{"formula": "Ag2Zn3Al3", "sg": "R32", "xc": "OFR2", "ΔHf [eV atom⁻¹]": 0.00}
{"formula": "CdRuNi2C", "sg": "P4/mmm", "xc": "DFT-r2SCAN", "mean atomic volume [Å³ per atom]": 12.0}
{"formula": "cubic Au7Al", "sg": "Fm-3m, No. 225", "xc": "PBEsol+D3(BJ)-ATM", "computed energy gap [eV]": 0.00}
{"formula": "tetragonal MnFe4Pd2Ni", "sg": "P4/mmm, No. 123", "case": "uniaxial strain ∥ [100]: +1.2%", "xc": "DFT-PBEsol", "mean atomic volume [Å³ per atom]": 12.4}
{"formula": "GdNiSb2", "sg": "P4/nmm", "xc": "DFT-PBEsol", "mean atomic volume [Å³ per atom]": 21.7}
{"formula": "Ir7Ge2Si2", "sg": "P3m1", "xc": "DFT-r2SCAN", "cell parameter a [Å]": 4.070, "c lattice constant [Å]": 11.65, "calculated density [g/cm3]": 15.37, "mean distance to the closest neighbouring atom [Å]": 2.447}
{"formula": "monoclinic ScTaS4", "sg": "P2/m, No. 10", "case": "(100) plane strained biaxially by +0.8%", "xc": "HSE06+D3", "cell parameter a [Å]": 5.896, "cell parameter along the b axis [Å]": 3.559, "c lattice constant [Å]": 6.248, "calculated density [g/cm3]": 4.485, "mean distance to the closest neighbouring atom [Å]": 2.454, "shortest Ta–neighbor distance in the first coordination shell [Å]": 2.414}
{"formula": "tetragonal Pt8Sn", "sg": "I4/mmm, No. 139", "xc": "DFT-PBEsol", "mean atomic volume [Å³ per atom]": 15.4}
{"formula": "NpTeO5", "case": "nanosheet", "xc": "PBEsol+U+D3(BJ)", "ionisation energy [eV]": 7.16}
{"formula": "orthorhombic Fe3PtNi2", "sg": "Pmma, No. 51", "xc": "rev-vdW-DF2", "N(E) within ~0.4 eV of EF [states/eV per atom]": 0.843, "spin polarization near EF [%]": -28.99, "maximum site-projected spin moment [μB]": 2.714}
{"formula": "3R-TaS2", "sg": "R3m, No. 160", "case": "uniaxial strain ∥ [1-100]: -0.5%", "xc": "r²SCAN+D3(BJ)", "N(E) within ~0.2 eV of EF [states/eV per atom]": 0.742, "⟨vF⟩ [10⁵ m/s]": 2.711, "elastic strain energy [meV/atom]": 0.297, "uniaxial stress (+ tensile, − compressive) [GPa]": -0.933}
{"formula": "monoclinic Mg2Ge2Se3Te3", "sg": "Cm, No. 8", "case": "(001) plane strained biaxially by -2%", "xc": "r²SCAN+rVV10", "mean atomic volume [Å³ per atom]": 26.5}
{"formula": "PbFe2F6", "sg": "P-31m", "xc": "SevenNet-l3i5 (machine-learned potential)", "remark": "doubtful: it relaxed to a cell whose proportions differ from the given one's by over 8%", "second-order elastic constant C44 [GPa]": 24.13, "Poisson's ratio (Voigt–Reuss–Hill average)": 0.371, "speed of sound (longitudinal, polycrystalline) [km s⁻¹]": 4.030, "transverse acoustic velocity vT in polycrystalline form [km s⁻¹]": 1.825, "elastic Debye temperature θD [K]": 244.9}
{"formula": "Ti3AsO2", "sg": "P-3m1", "case": "on the lattice of Ti3PO2", "xc": "DFT-r2SCAN", "mean distance to the closest neighbouring atom [Å]": 2.195, "average As-site bond length (6 nearest neighbors) [Å]": 2.556}
{"formula": "cubic Rb2SeBr6", "sg": "Fm-3m, No. 225", "case": "in the unit cell of Rb2SeCl6", "xc": "DFT-r2SCAN", "conduction-band effective mass [m0]": 0.27}
{"formula": "orthorhombic AgGa6Sn", "sg": "Cmmm, No. 65", "case": "chemically ordered, Cmmm", "xc": "MACE-MPA-0 (machine-learned potential)", "mean atomic volume [Å³ per atom]": 20.0}
{"formula": "cubic NbCoCu4", "sg": "F-43m, No. 216", "case": "+3% (001) biaxial strain, out-of-plane dimension fixed", "xc": "HSEsol", "elastic strain energy [meV/atom]": 28.00, "direction-averaged in-plane stress σip (positive for tension) [GPa]": 11.55}
{"formula": "monoclinic SbTeSe3", "sg": "P2_1/m, No. 11", "case": "at 1.5 GPa", "xc": "OFR2", "remark": "doubtful: the cell's symmetry or starting geometry may have kept it from a lower structure", "power reflection coefficient at 589 nm [%]": 43.38, "n at 589 nm": 3.094, "extinction coefficient at 589 nm": 2.257, "n at 193 nm": 1.107, "extinction coefficient at 193 nm": 1.582}
{"formula": "tetragonal Ga2Al3N5", "sg": "I4/mmm, No. 139", "lab value": "Ga2Al3N5 (alloy, P63mc): band gap 5.0 eV (film, 10 K, band-edge photoluminescence peak)", "xc": "DFT-HSE06", "computed smallest direct gap [eV]": 4.336}
{"formula": "Ti3VPt2Si3", "sg": "P3m1", "xc": "DFT (LDA)", "computed energy gap [eV]": 0.00}
{"formula": "tetragonal Hf2Co2Au", "sg": "P4/mbm, No. 127", "xc": "DFT-r2SCAN", "cell parameter a [Å]": 7.010, "c lattice constant [Å]": 3.177, "calculated density [g/cm3]": 14.29, "mean distance to the closest neighbouring atom [Å]": 2.599}
{"formula": "Cs3NaTe4", "sg": "Immm", "xc": "DFT-PBEsol", "ΔHf [eV atom⁻¹]": -0.78}
{"formula": "C7H7NO3S", "sg": "P-1", "case": "at 4 GPa", "xc": "r²SCAN+D3(BJ)", "remark": "without LO-TO splitting", "top zone-centre optical mode [1/cm]": 3276}
{"formula": "cubic Ca2WInO6", "sg": "Fm-3m, No. 225", "case": "at 2 GPa", "xc": "DFT-r2SCAN", "cell parameter a [Å]": 8.036, "calculated density [g/cm3]": 6.076, "mean distance to the closest neighbouring atom [Å]": 2.133, "shortest O–neighbor distance in the first coordination shell [Å]": 1.939, "maximum first-shell O–neighbour separation r_max [Å]": 2.080, "relative volume change [%]": -1.122}
{"formula": "hexagonal LuI3", "sg": "P6_3/m, No. 176", "case": "+3.6% shear deformation between [0001] and [11-20]", "lab value": "unstrained LuI3 (R-3): band gap 4.2 eV", "xc": "HSE06+D3", "computed smallest direct gap [eV]": 3.358, "reciprocal of the direction-averaged inverse hole effective mass [m0]": 0.469, "elastic strain energy [meV/atom]": 0.728, "σ_shear [GPa]": 0.138}
{"formula": "monoclinic C6H10S2", "sg": "P2_1/c, No. 14", "case": "(001) plane strained biaxially by -0.75%", "xc": "HSE06+D3", "mean atomic volume [Å³ per atom]": 10.7}
{"formula": "tetragonal RbNaLiNiO2", "sg": "I-4m2, No. 119", "xc": "DFT-r2SCAN", "remark": "without LO-TO splitting", "top zone-centre optical mode [1/cm]": 645}
{"formula": "orthorhombic HfZr2Ru4Ge4", "sg": "Immm, No. 71", "xc": "r²SCAN+rVV10", "ΔHf [eV atom⁻¹]": -0.63}
{"formula": "Laves phase KBi2", "lab value": "Debye temperature 123.4 K (single crystal, calorimetric, low-temperature specific heat)", "xc": "MACE-MPA-0 (machine-learned potential)", "speed of sound (longitudinal, polycrystalline) [km s⁻¹]": 2.314, "transverse acoustic velocity vT in polycrystalline form [km s⁻¹]": 1.097, "elastic Debye temperature θD [K]": 110.5}
{"formula": "orthorhombic CrBrI2", "sg": "Ama2, No. 40", "xc": "N12-SX", "remark": "not the ground state", "computed energy gap [eV]": 2.02}
{"formula": "tetragonal TiPd3", "sg": "I4/mmm, No. 139", "lab value": "TiPd3 (P63/mmc): formation enthalpy -260 kJ/mol", "xc": "PET-OMat-S (machine-learned potential)", "ΔHf [eV atom⁻¹]": -0.61}
{"formula": "cubic Pu4SeS3", "sg": "Pm-3m, No. 221", "case": "(001) plane strained biaxially by +0.8%", "xc": "SevenNet-l3i5 (machine-learned potential)", "mean atomic volume [Å³ per atom]": 23.1}